First-principles data

Formula	Space group	System	Method	Remark	Result	experiment
hcp Mg	-	-	r2SCAN	-	resistivity from phonons at 300 K (in the basal plane) 4.469 μΩ cm; resistivity from phonons at 300 K (along c) 3.690 μΩ cm; electron-phonon coupling constant λ 0.232; electrons' mean free path at 300 K 26.94 nm	resistivity 4.53 μΩ cm (hcp, single crystal, in the basal plane), resistivity 3.94 μΩ cm (single crystal, along c, 300 K), electron–phonon coupling constant 0.29 (hcp, tunnelling, proximity tunnel effect)
cubic Mg2La	Fd-3m	using the LaAl2 cell parameters	PBEsol	-	electron-phonon coupling constant λ 0.658; electrons' mean free path at 300 K 3.697 nm	-
B11 AgZr	-	external pressure of 12 GPa	PBEsol	-	resistivity from phonons at 300 K (in the basal plane) 11.62 μΩ cm; resistivity from phonons at 300 K (along c) 12.56 μΩ cm; electron-phonon coupling constant λ 0.254; electrons' mean free path at 300 K 10.65 nm	-
trigonal InSc2N3	P-3m1	-	PBEsol	doubtful	lattice thermal conductivity along the c axis at 300 K 8.819 W/(m K)	-
rhombohedral KO3Br	R3m	under biaxial strain of +2.4% in the (0001) plane	WC	-	electron effective mass 0.70 electron masses	-
tetragonal ScB2C2	P4/mbm	-	LDA	-	density of states within about 0.2 eV of the Fermi level 0.167 states/eV per atom; shear modulus (Hill average) 126.0 GPa; Young's modulus (Hill average) 314.1 GPa; elastic constant C11 610.3 GPa; elastic constant C12 294.5 GPa; elastic constant C13 15.64 GPa	-
rhombohedral NaNCO	R3m	external pressure of 2.5 GPa	PBEsol	-	volume 13.1 Å³ per atom	NaNCO (R3m) at ambient pressure: volume 13.93 Å³/atom (diffraction)
cubic CuW3	Pm-3m	-	PBEsol	-	phonon-limited resistivity at 300 K 11.7 μΩ cm	-